First-principles data

Compound; Symmetry; System; Method; Remark; Result; measured
CuAu-ordered Ga2PAs; P-4m2; -0.5% uniaxial strain along [001]; GFN1-xTB (tight binding); -; cell volume per atom 23 A^3/atom; -
copper(II) sulfide; P6_3mc; -; DFT-PBE; -; "N(E) within ~0.2 eV of EF 0.817 states/eV per atom; mean carrier speed at the Fermi energy 4.122 10⁵ m/s; G_VRH 14.56 GPa; aggregate Young's modulus Y (VRH) 41.04 GPa; elastic tensor component C11 85.32 GPa; elastic tensor component C12 66.08 GPa"; -
ScCl3; -; sheet; WC; -; ionization potential 8.1 eV; -
TiTaSi2; Cmmm; -3% biaxial strain in the (001) plane; PET-OMat-S (machine-learned potential); -; "E_strain 17.54 meV per atom; average in-plane normal stress (+ tensile, − compressive) -6.232 GPa"; -
sulvanite-type copper tantalum selenide; -; +1.6% uniaxial strain along [111]; DFT-PBEsol; -; calculated minimum vertical band gap 1.940 eV; -
Sn2V; P6_422; +3.6% uniaxial strain along [0001], other dimensions held; DFT-PBE; -; "N(E) within ~0.2 eV of EF 0.587 states/eV per atom; spin polarization around the Fermi energy 11.87 %; highest spin moment of any atom 0.861 μ_B"; -
VWTaP3; Cm; -; PET-OMAD-S (machine-learned potential); without LO-TO splitting; ω_max(Γ) 444 cm⁻¹; -
GeSi2N4; Imma; +1.6% biaxial strain in the (001) plane, other dimensions held; DFT-PBEsol; -; "average nearest-neighbor distance 1.846 Å; minimum first-shell distance around Ge 1.982 Å; d_max from Ge to its first coordination shell 1.984 Å"; -
PtRbCsI6; F-43m; -; HSE03; -; calculated minimum vertical band gap 0.962 eV; -
Zn2PF; R-3m; -; DFT-PBEsol; -; ΔHf -0.6 eV atom⁻¹; -
zirconium titanate; Pnc2; -; DFT-PBE; -; ΔHf -3.2 eV atom⁻¹; ZrTiO4 (Pbcn): formation enthalpy = -3.4964 eV/atom (298 K)
SnTaTiTe6; P3m1; at 4 GPa; PBE+D3(BJ); -; "unit cell dimension a 3.672 Å; cell parameter along the c axis 19.18 Å; density 8.254 g cm⁻³; average nearest-neighbor distance 2.812 Å; mean distance d_avg of the 3 nearest atoms from the Te site 2.813 Å"; -
NaAg2SbS4; I-42m; at 6 GPa; WC; -; cell volume per atom 20 A^3/atom; -
In4Ag; I4/mmm; -; PET-OMat-S (machine-learned potential); doubtful: it relaxed to a cell whose proportions differ from the given one's by over 8%; cell volume per atom 25 A^3/atom; -
Nb4AsP3; Cm; +3% biaxial strain in the (001) plane; DFT (LDA); -; "d_max from P to its first coordination shell 2.560 Å; out-of-plane strain normal to (001) -2.453 %"; -
spinel magnesium gallate; -; -; DFT-PBEsol; -; εs 10; static permittivity = 11.7 (spinel)
Li6AsO5Cl; F-43m; +1.5% biaxial strain in the (001) plane; rSCAN; -; cell volume per atom 12 A^3/atom; -
Si8CGe7; C2; +1.5% biaxial strain in the (001) plane, other dimensions held; HSE06@PBE; -; calculated bandgap 0.9 eV; -
chromium(III) oxychloride; -; two-dimensional (2D) nanosheet, +1.6% biaxial strain in its plane; DFT-PBEsol; -; magnetization M 1.0 μB/atom; -
AlInP2; P3m1; -; DFT (LDA); -; cell volume per atom 22 A^3/atom; -
B2 nickel monoaluminide; -; +3.6% uniaxial strain along [001]; DFT (r2SCAN); -; cell volume per atom 12 A^3/atom; unstrained NiAl (Pm-3m): volume = 11.96 Å³/atom (diffraction)
antimony selenoiodide; Pnma; -; PBE+D3(BJ); -; d_max from Sb to its first coordination shell 3.152 Å; -
WMo3O12; Pm; -; DFT-PBEsol; doubtful: it includes the strain energy of another functional's geometry; ΔHf -2.0 eV atom⁻¹; -
SmLaCrGa6; F-43m; -; DFT-PBE; -; calculated bandgap 0.0 eV; -
AlBN2; P3m1; -1.5% biaxial strain in the (0001) plane; HSE06@PBE; -; calculated bandgap 4.7 eV; -
Zn3CdMg2O6; P3m1; -1.2% biaxial strain in the (11-20) plane; DFT-PBEsol; -; CBM effective mass 0.24 m_0; -
AgNa3O; Pm-3m; -2.4% biaxial strain in the (001) plane; DFT-PBEsol; -; "density 3.402 g cm⁻³; average nearest-neighbor distance 2.450 Å; minimum first-shell distance around O 2.246 Å; d_max from O to its first coordination shell 2.332 Å; out-of-plane strain normal to (001) 1.327 %"; -
Mo2SeTe3; P-6m2; -1% biaxial strain in the (0001) plane; rev-vdW-DF2; -; cell volume per atom 24 A^3/atom; -
Li8WO6; R-3; -3% biaxial strain in the (0001) plane; DFT (r2SCAN); doubtful; N(E) within ~0.4 eV of EF 0.421 states/eV per atom; -
TaHfSi4; P2/c; -; MACE-MPA-0 (machine-learned potential); without LO-TO splitting; ω_max(Γ) 340 cm⁻¹; -
arsenopyrite-type RuSbS; -; +1.5% uniaxial strain along [010], other dimensions held; DFT-PBE; -; directional harmonic mean hole mass ⟨1/mh*⟩⁻¹ 0.612 m_0; -
V2TiLiO6; Cm; -2.4% biaxial strain in the (100) plane; DFT-PBEsol; -; "unit cell dimension a 12.56 Å; length of lattice vector b 2.863 Å; cell parameter along the c axis 5.710 Å; density 4.193 g cm⁻³; average nearest-neighbor distance 1.935 Å; minimum first-shell distance around Ti 1.876 Å"; -